Simulation summary

formula  space group  theory  remark  net magnetic moment [μB/atom]  experimental value
xenotime YPO4  I41/amd  r2SCAN  -  0.0  -
monoclinic manganese(III) oxide (Mn₂O₃)  No. 15  r²SCAN+rVV10  -  0.4  -
hexagonal YNi₂Si  No. 194  r2SCAN  -  0.0  -
cubic Li₃Lu₃W₂O₁₂  No. 230  HSE06  -  0.0  -
orthorhombic Mn₂FeCl₆  No. 60  r²SCAN+U+rVV10  -  0.0  -
cubic LuRh  No. 221  PBE  -  0.0  -
orthorhombic AgIrF₇  No. 74  PBE  -  0.2  -
trigonal magnesium phosphide (Mg₃P₂)  No. 164  r²SCAN+rVV10  -  0.0  -
TaWMo2  Fm-3m  PBE  -  0.0  -
trigonal Ba₂NbRhSe₆  No. 164  r2SCAN  -  0.0  -
triclinic Mn₂FeO₆  No. 1  r²SCAN+U  the magnetic order is undecided  0.4  -
tetragonal EuIrAl₄Si₂  No. 123  PBE  -  0.0  saturation moment per atom = 0.875 μB (tetragonal ordered KCu4S3-type, single crystal, 2 K, isothermal magnetization)
trigonal EuBe₂P₂  No. 164  r2SCAN  -  1.4  -
cubic Rb₂NaAsF₆  No. 225  HSE06  -  0.0  -
tetragonal Th₂Ir₂In  No. 127  r2SCAN  -  0.0  -
tetragonal Mn₃Ni₈Cu₂Ga₃  No. 123  r2SCAN  -  0.9  -
LiGaH4  P3121  r2SCAN  -  0.0  -
tetragonal strontium metavanadate (SrV₂O₆)  No. 139  r²SCAN+rVV10  -  0.0  -
trigonal magnesium metastannate (MgSnO₃)  No. 163  r2SCAN  -  0.0  -
rhombohedral ErMoAl₄Ge₂  No. 166  r2SCAN  4f moments left out  0.0  -
Cr5O8  P-1  r²SCAN+U  -  0.0  -
cubic Cu₂BeZn  No. 225  r2SCAN  -  0.0  -
monoclinic NiTc₂O₈  No. 15  r2SCAN  -  0.0  -
monoclinic RbNaIn₂Te₄  No. 7  r2SCAN  -  0.0  -